Li2CdSnS4 (space group Pmn21), +2.4% biaxial strain in the (001) plane / r2SCAN meta-GGA / computed smallest direct gap 2.259 eV [experiment: unstrained Li2CdSnS4 (Pmn21): band gap = 3.26 eV (powder, diffuse reflectance)]
rhombohedral LiTaO3 (space group R-3c), uniaxial strain ε = +1% along [0001] / DFT (PBEsol) / cell parameter a 5.169 Å / unit-cell edge length c 13.80 Å / theoretical density 7.361 g/cm3 / average nearest-neighbour interatomic distance 1.968 Å / shortest center-to-vertex distance in the Ta coordination polyhedron 1.983 Å / maximum distance from Ta to its first-shell neighbors 1.983 Å [experiment: unstrained LiTaO3 (R3c): density = 7.45 g/cm³ (single crystal, trigonal 3m); unstrained LiTaO3 (trigonal, R-3c): a = 5.22, c = 13.763 Å]
WMo2 (space group P-3m1), +2.4% uniaxial strain along [0001] / PET-OMAD-S (machine-learned potential) / frequency of the lowest Γ-point optical mode (negative values denote imaginary frequencies) 178.1 cm-1
tetragonal LiCuF2 (space group P4/mmm) / DFT (PBE) / Fermi-surface average of vF 2.025 10⁵ m/s
trigonal AlB3N3As (space group P3m1), at p = 1 GPa / r²SCAN+D3(BJ) / volume strain εV -2.043 %
hexagonal LaAgO2 (space group P6_3/mmc), at p = 5 GPa / SevenNet-l3i5 (machine-learned potential) / mean atomic volume 18.9 A^3/atom
wurtzite LiF / GW (G₀W₀@PBE) / computed smallest direct gap 12.15 eV [experiment: LiF (Fm-3m): band gap = 13.6 eV (direct)]
monoclinic NbWS4 (space group Cm), ε_biax = -2.4% in the (100) plane / GFN1-xTB (tight binding) / electronic DOS in a window of about ±0.2 eV centered on the Fermi energy 0.641 states/eV per atom / E_strained − E_unstrained 11.48 meV atom⁻¹ / ⟨σ∥⟩ (tension positive) -5.096 GPa